Janus SSeSn, freestanding sheet, N = 4 layers
functional: PBE+D3(BJ)
computed band gap: 0.44 eV
observed: SSeSn (alloy, P-3m1): band gap = 1.59 eV (nanostructure, diffuse reflectance)

CuAu-ordered GaInSb2
functional: revTPSS
computed band gap: 0.00 eV
observed: Ga0.5In0.5Sb (alloy, F-43m): band gap = 0.43 eV

MoAsBr (R3m)
functional: r2SCAN+rVV10
computed band gap: 0.53 eV

rhombohedral INSr2 (R-3m, #166)
functional: AM05
computed band gap: 1.87 eV

chalcopyrite AgAlS2 (I-42d, #122)
functional: WC
computed band gap: 1.78 eV
observed: band gap = 3.13 eV (chalcopyrite)

AgO4Re scheelite
functional: HSEsol
computed band gap: 3.89 eV

beta-OPb (Pbcm, #57), freestanding sheet, 1 monolayer
functional: HSE06@PBE
computed band gap: 3.75 eV
observed: bulk OPb (orthorhombic, Pbcm): band gap = 2.7 eV (indirect)

orthorhombic PdSSe(100) surface (Pca21, #29), 5.7 Å thick film
functional: HSE03
computed band gap: 0.00 eV
observed: bulk PdSSe (alloy, Pbca): band gap = 0.65 eV

rutile HfO2(001) surface, 8.0 Å thick film
functional: HSE06@PBE
computed band gap: 4.78 eV
observed: bulk HfO2 (phase not stated): band gap = 6.0 eV

TiWN2 (P-6m2), (11-20) surface, 4.3 Å film
functional: GGA-PBEsol
computed band gap: 0.00 eV

cubic AgLiTe(110) surface (F-43m, #216), 6.9 Å thick film
functional: HSE06@PBE
computed band gap: 1.40 eV

Ta2NbC3 (P-3m1)
functional: BLYP
computed band gap: 0.00 eV

Bi2O2Te (I4/mmm), (100) surface, 7.9 Å film
functional: DFT-LDA
computed band gap: 0.50 eV

CaGaGeH (P3m1), (11-20) surface, 10.4 Å film
functional: optB86b-vdW
computed band gap: 0.51 eV

monoclinic Al3As3InSb (Cm, #8)
functional: GGA-PBE
computed band gap: 0.68 eV

trigonal Cl2CuNa (P3m1, #156)
functional: HSE
computed band gap: 2.81 eV

trigonal Ge2S4Sc2Se (P3m1, #156)
functional: rVV10
computed band gap: 0.99 eV

cubic LiLu2Pt(110) surface (Fm-3m, #225), 7.2 Å thick film
functional: GGA-PBEsol
computed band gap: 0.00 eV

cubic PaS2 (Fm-3m, #225)
functional: r²SCAN
computed band gap: 0.00 eV

monoclinic N2OSiTi(010) surface (Cc, #9), 11.6 Å thick film
functional: HSEsol
computed band gap: 3.12 eV

monoclinic Br12LiNaNb2 (Pc, #7), freestanding sheet, 1 monolayer
functional: PBE+D3(BJ)
computed band gap: 1.48 eV

orthorhombic Cd5S2Se2Te(100) surface (Imm2, #44), 4.3 Å thick film
functional: r²SCAN
computed band gap: 2.41 eV

Sn2SSe3 (Pc), sheet, 1 layer
functional: DFT-LDA
computed band gap: 0.83 eV

trigonal As2Ga2InP(11-20) surface (P3m1, #156), 4.1 Å thick film
functional: PBE0
computed band gap: 2.99 eV